DFT results

| Compound | Space group | System | experimental value | Method | Remark | Result |
|---|---|---|---|---|---|---|
| Sn2Te3 | R-3m | +1.2% biaxial strain in the (0001) plane | - | LDA | - | calculated band gap 0.00 eV |
| Na2MgHgF6 | R3 | R3 configuration, 77% heteroatomic pairs | - | rMS-RPBEl | doubtful | hole mass (harmonic mean over directions) 5.115 m_e |
| Ag2HgSnS2Se2 | Fmm2 | - | - | PBEsol | - | volume 25.6 Å³ per atom |
| GaB3N2P2 | - | sheet, +2% uniaxial strain in its plane, at right angles to a shortest lattice vector, other dimensions held | - | GFN1-xTB (tight binding) | - | energy relative to the unstrained cell 3.801 meV/atom; uniaxial stress, positive in tension 2.859 N/m |
| C6H8N3S5Re | P-1 | - | - | optB88-vdW | doubtful: it includes the strain energy of another functional's geometry | formation energy -0.17 eV per atom |
| MnIrZn4 | Immm | - | - | HSE06 | not the ground state | calculated band gap 0.00 eV |
| kyanite (Al2SiO5) | P-1 | -1.2% (100) biaxial strain | Al2SiO5 (P-1): a = 7.126, b = 7.852, c = 5.572 Å (single crystal, single-crystal X-ray diffraction, on the paper's own axes); unstrained Al2SiO5 (kyanite, P-1): density 3.6 g/cm³ (specific gravity) | r²SCAN | - | lattice constant a 5.596 Å; lattice constant b 7.037 Å; lattice constant c 7.756 Å; density 3.737 g/cm³; mean distance to the nearest neighbour 1.709 Å; shortest distance from Al to its first shell of neighbours 1.804 Å |
| In2Ga5P7 | R3m | +4.5% uniaxial deformation along [0001], cell otherwise fixed | - | PET-OMAD-S (machine-learned potential) | - | energy relative to the unstrained cell 18.91 meV/atom; uniaxial stress, positive in tension 6.068 GPa |
| SrCuF4 | I41/a | - | - | SOGGA | - | net magnetic moment 0.17 μB per atom |
| MnAlGe | Pmmn | +−+− spin arrangement | MnAlGe (P4/nmm): volume 15.15 Å³/atom (diffraction) | PBEsol | - | volume 14.6 Å³ per atom |
| NbRh7 | Fm-3m | - | - | r²SCAN | - | density of states within about 0.2 eV of the Fermi level 0.979 states/eV per atom |
| HfTaSi4C6 | Cm | - | - | MACE-MPA-0 (machine-learned potential) | - | lowest optical phonon at the zone centre (negative if imaginary) 88.05 cm⁻¹ |
| In6O3N2 | C2/m | - | - | r²SCAN | - | density 7.627 g/cm³; mean distance to the nearest neighbour 2.313 Å; lattice constant a 5.784 Å; lattice constant b 10.26 Å; lattice constant c 5.719 Å; β of the conventional cell 101.1 ° |
| Pd7Al | I4/mmm | - | - | PET-OMAD-S (machine-learned potential) | without LO-TO splitting | highest zone-center phonon frequency 255 cm⁻¹ |
| K2CO3 | P21/m | in the unit cell of Ag2CO3 | - | HSE06 | - | calculated band gap 7.08 eV |
| AlBNP | C2/m | at 5 GPa | - | r2SCAN+rVV10 | - | lattice constant a 12.12 Å; lattice constant b 3.195 Å; lattice constant c 5.564 Å; density 2.827 g/cm³; mean distance to the nearest neighbour 1.658 Å; shortest distance from Al to its first shell of neighbours 1.863 Å |
| Mo3Pt3Co2 | Pmm2 | - | - | r²SCAN | - | net magnetic moment 0.44 μB per atom |
| Sc4ZrO | C2/c | - | - | MS1 | - | density of states within about 0.4 eV of the Fermi level 1.035 states/eV per atom |
| ScMnRh2 | P4/mmm | - | - | MVS | - | density of states within about 0.2 eV of the Fermi level 0.336 states/eV per atom; mean Fermi velocity 5.884 10⁵ m/s; spin polarisation near the Fermi level -6.52 %; largest spin moment on one atom 4.085 μB |
| HfNb3O8 | R-3m | +2% (0001) biaxial strain | - | PBEsol | - | volume 10.3 Å³ per atom |
| Cd2HgZnS4 | Pm | Pm order with 62% unlike pairs | - | r²SCAN | - | volume 24.0 Å³ per atom |
| Ba3Sc4O9 | R-3 | -1% (0001) biaxial strain | - | r²SCAN | doubtful: the cell's symmetry or starting geometry may have kept it from a lower structure | energy relative to the unstrained cell 3.504 meV/atom |
| orthorhombic CsPbBr3 | - | - | a = 5.874 Å (perovskite, on the paper's own axes), density 4.87 g/cm³ (orthorhombic, 300 K) | r²SCAN | - | lattice constant a 9.848 Å; lattice constant b 4.611 Å; lattice constant c 16.94 Å; density 5.006 g/cm³; mean distance to the nearest neighbour 3.117 Å; shortest distance from Pb to its first shell of neighbours 2.867 Å |
| HfTi3N2 | P4mm | +2.25% uniaxial strain along [001] | - | PBEsol | - | density of states within about 0.2 eV of the Fermi level 0.479 states/eV per atom; energy relative to the unstrained cell 4.576 meV/atom; uniaxial stress, positive in tension 4.967 GPa |
| Ru3Ir4Co | Amm2 | - | - | LDA | - | density of states within about 0.2 eV of the Fermi level 1.078 states/eV per atom |
| NbIrSi | Pnma | in the unit cell of ZrIrSi | - | rSCAN | - | density of states within about 0.4 eV of the Fermi level 0.411 states/eV per atom |
| TlInO2 | Ima2 | - | - | r²SCAN | - | hole mass (harmonic mean over directions) 1.088 m_e |
| B2NP | P3m1 | - | - | r2SCAN+rVV10 | - | lattice constant a 2.817 Å; lattice constant c 19.22 Å; density 2.512 g/cm³; mean distance to the nearest neighbour 1.695 Å |
| Sr2Ni3Ag4 | Fmmm | - | - | PBEsol | - | formation energy -0.06 eV per atom |
| Ta2AuNiCu2In2 | P-4m2 | - | - | r²SCAN | - | formation energy 0.08 eV per atom |
| Mo3NbCN3 | Amm2 | - | - | LDA | doubtful: it includes the strain energy of another functional's geometry | formation energy -0.61 eV per atom |
| LaIrPd | Imma | - | - | r²SCAN | - | longest distance from La to its first shell of neighbours 3.392 Å |